PBEsol predicts that an atomically thin sheet of ZrSnSe4 has a work function Φ of 5.84 eV.

PBEsol gives zinc-blende InP [F-43m, #216] (remark: without LO-TO splitting) an ω_max(Γ) of 296 cm-1. In the lab, it shows a highest zone-centre phonon of 308.2 cm⁻¹ (zincblende, 4.2 K, quoted from earlier work).

PBEsol predicts that B2 AuCd [Pm-3m, #221] has a mean nearest-neighbour (NN) spacing of 2.874 angstrom, a unit-cell edge length a of 3.318 angstrom and a mean bond length between the Cd site and its 8 nearest neighbours of 2.874 angstrom. Measurements on it find a = 3.327 Å (CsCl type (B2)).

PET-OMat-S (machine-learned potential) predicts that trigonal GaAlAs2 [P3m1, #156] (ε_biax = -0.8% in the (0001) plane) has a frequency of the lowest Γ-point optical mode (negative values denote imaginary frequencies) of 61.72 cm-1.

LDA gives CaF2-type NiSi2 (-3% uniaxial deformation along [110]) a density of states N(E) averaged over approximately EF ± 0.2 eV of 0.296 states/eV per atom and a mean carrier speed at the Fermi energy of 6.443 10⁵ m/s.

MACE-MPA-0 (machine-learned potential) predicts that rhombohedral Sc3In2N5 [R-3m, #166] has a ΔEf of -1.05 eV atom⁻¹.

PBEsol gives orthorhombic Zr3Zn [Pmm2, #25] an average volume per atom of 20.2 A^3/atom.

PBE gives trigonal TiSiC2 [P3m1, #156] a frequency of the lowest Γ-point optical mode (negative values denote imaginary frequencies) of 196.8 cm-1.

rev-vdW-DF2 gives hexagonal MoWTe4 [P-6m2, #187] (remark: doubtful) a directional harmonic mean hole mass ⟨1/mh*⟩⁻¹ of 1.427 m_0.

PBE+D3(BJ) gives tetragonal Zn2Cd3Sn3O8 [P4mm, #99] (at p = 1 GPa) a density of states N(E) averaged over approximately EF ± 0.4 eV of 0.203 states/eV per atom.

LDA gives monoclinic Sc2AlN3 [C2/m, #12] (remark: doubtful: the gap is so narrow that the bands may be inverted) an average electron effective mass of 0.27 m_0.

HSE06@PBE predicts that rhombohedral ZnSiO3 [R32, #155] (+3.6% axial strain along [0001] at fixed cross-section) has a computed Eg^dir of 4.919 eV.